First-principles data

1. MgZn2Se3 (space group Imm2), +4.5% uniaxial strain along [001], other dimensions held: r2SCAN conduction-band effective mass 0.15 m0
2. wurtzite cadmium selenide, strained +2.25% in shear between [11-20] and [1-100]: PBEsol elastic strain energy 0.764 meV per atom, shear stress τ 0.294 GPa
3. ordered Cd0.5Zn0.5S0.5Se0.5 (space group P3m1), (0001) biaxial strain, ε = +2%: PBE lowest zone-center optical phonon frequency (negative if imaginary) 47.75 cm^-1
4. CuGaOTe (space group R3m), at a pressure of 2 GPa: PBE+D4 (remark: doubtful) average Fermi velocity 5.901 10⁵ m/s
5. La2ScTiO6 (space group P4/mmm), at a pressure of 6 GPa: PBEsol calculated energy band gap 0.00 eV
6. CoNi3GeSi3 (space group Pm), (001) biaxial strain, ε = +1%: PBE calculated energy band gap 0.00 eV
7. GeSb2Se2Te2, isolated sheet, +2.25% uniaxial strain along the shortest lattice vector, other dimensions fixed: LAK (remark: doubtful: the k-points may have missed a band edge, or a crossing of bands) electron affinity 5.05 eV
8. MgW (space group Cmmm), (001) biaxial strain, ε = +1.5%: SCAN average volume per atom 16.8 Å^3/atom; vs experiment: unstrained MgW (P2/c): volume 32.58 Å³/atom (diffraction)